First-principles data

When MnO2 (P42/mnm) is measured, the density is 5.233 g/cm³ (pyrolusite) and the cohesive energy is 4.4716 eV per atom (tetragonal, 0 K). With r2SCAN, we obtain for pyrolusite (MnO2) a theoretical density of 5.25 g cm⁻³ and an E_coh of 4.98 eV atom⁻¹.
With r2SCAN, we obtain for YMnGa (Imma) a formation energy of -0.45 eV atom⁻¹.
Calculations on Rb2BaS2 (P-3m1, No. 164) with HSE06 yield a calculated bandgap of 3.30 eV.
With r2SCAN, we obtain for Tl2CdF4 (C2/m, No. 12) a decomposition energy (negative if stable) of 39 meV atom⁻¹.
Calculations on Ag2SnTe2 (P-3m1, No. 164) with HSEsol yield a calculated min. direct gap of 0.93 eV, a theoretical density of 7.34 g cm⁻³ and a decomposition energy (negative if stable) of 10 meV atom⁻¹.
Measurements on CsHgBr3 (Pm-3m) find a volume of 38.42 Å³/atom (diffraction). Calculations on CsHgBr3 (Pm-3m) with r2SCAN+rVV10 yield a volume per atom of 34.2 Å^3/atom.
Calculations on RbSrLaI6 (P312, No. 149) with HSE06 yield a calculated bandgap of 4.28 eV.
With r2SCAN+U, we obtain for Bi3InO6 (R3, No. 146) a volume per atom of 15.4 Å^3/atom.
Calculations on Ba3MnO4 (P21, No. 4) with r2SCAN+rVV10 yield an incompressibility of 58 GPa.
With PBE, we obtain for LiMgPtSn (F-43m, No. 216) a rigidity modulus of 39 GPa and a Young's modulus E of 101 GPa.
With r2SCAN, we obtain for Sc2Zr2O7 (Cmm2, No. 35) a magnetic moment of 0.00 μB per atom.
Calculations on Ba2LaBiO6 (R-3, No. 148) with r2SCANh yield a magnetic moment of 0.00 μB per atom.
Calculations on Ba2CrRuO6 (R-3m, No. 166) (transition: Curie) with r2SCAN linear response yield a paramagnetic Curie temperature θp from linear-response theory of -878 K and an energy width of the spin-wave dispersion from a linear-response (LR) calculation of 208 meV.
With r2SCAN, we obtain for Ba2ZrTeO6 (R-3, No. 148) a formation energy of -2.70 eV atom⁻¹.
With PBE, we obtain for NaTaN2 (R-3m) a theoretical density of 7.93 g cm⁻³, a decomposition energy (negative if stable) of -175 meV atom⁻¹ and an E_coh of 5.84 eV atom⁻¹.
Calculations on Ba5N2F4 (P3m1, No. 156) with HSE06 yield a magnetic moment of 0.00 μB per atom.
In the lab, AgF2 (Pbca) shows a formation enthalpy of -354 kJ/mol, or -1.22 eV/atom (298.15 K). Calculations on orthorhombic AgF2 with r2SCAN+rVV10 yield a formation energy of -1.34 eV atom⁻¹.
Calculations on SmPtP (P-6m2, No. 187) with r2SCAN (remark: 4f moments left out) yield a magnetic moment of 0.00 μB per atom.
When MnSe2O5 (ZnSe2O5 type, Pbcn) is measured, the density is 4.2 g/cm³ (single crystal). Calculations on MnSe2O5 (Fdd2) with r2SCAN+U yield a theoretical density of 3.82 g cm⁻³ and a decomposition energy (negative if stable) of 98 meV atom⁻¹.
Calculations on CsPF6 (P63/mmc) with r2SCAN0 yield a calculated min. direct gap of 11.35 eV, a theoretical density of 3.44 g cm⁻³ and a decomposition energy (negative if stable) of -245 meV atom⁻¹.
With r2SCAN, we obtain for Na2IrO4 (Pbam) (remark: the magnetic order is undecided) a largest atomic magnetic moment of 0.36 Bohr magnetons, a magnetisation μ0M of 0.14 T, a Fermi-level spin polarization magnitude of 100 % and an energetic preference for ferromagnetism over the lowest-lying alternative ordering of 3 meV per magnetic atom.
In the lab, InTaO4 (P2/c) shows a bulk modulus of 179 GPa (powder, X-ray diffraction under pressure). Calculations on wolframite InTaO4 (P2/c, No. 13) with r2SCAN yield an incompressibility of 190 GPa.
Calculations on K3Os2O7 (I4/mmm, No. 139) with r2SCAN yield a magnetic moment of 0.00 μB per atom.
Calculations on ErIrGe3 (I4mm) with PBE yield a formation energy of -0.53 eV atom⁻¹.
Calculations on ScCr2 (I4122, No. 98) with r2SCAN yield a rigidity modulus of 33 GPa and a Young's modulus E of 85 GPa.
Calculations on Ba2Lu2Hf2O9 (P3) with HSE06 yield a calculated bandgap of 5.14 eV.
With r2SCAN+rVV10, we obtain for Cs2HgPb (I-42m, No. 121) a theoretical density of 5.45 g cm⁻³, a decomposition energy (negative if stable) of 118 meV atom⁻¹, an E_coh of 1.56 eV atom⁻¹ and a N(EF) of 0.35 per eV per atom.
With HSE06, we obtain for In2AlClF4 (P4/mmm, No. 123) a calculated min. direct gap of 2.78 eV.
With r2SCAN, we obtain for CaCdSn (F-43m, No. 216) a formation energy of -0.50 eV atom⁻¹.
With r2SCAN0, we obtain for RbB2F7 (C2) a calculated bandgap of 11.75 eV.
With G0W0@r2SCAN, we obtain for KY5Ag4O10 (P-3m1, No. 164) a minimum direct G0W0 band gap (r2SCAN starting point) of 4.90 eV and a direct QP gap minus fundamental QP gap (G_0W_0 from r2SCAN) of 0.44 eV.
With r2SCAN+rVV10, we obtain for Cs2CuSbCl6 (Fm-3m, No. 225) a volume per atom of 27.4 Å^3/atom.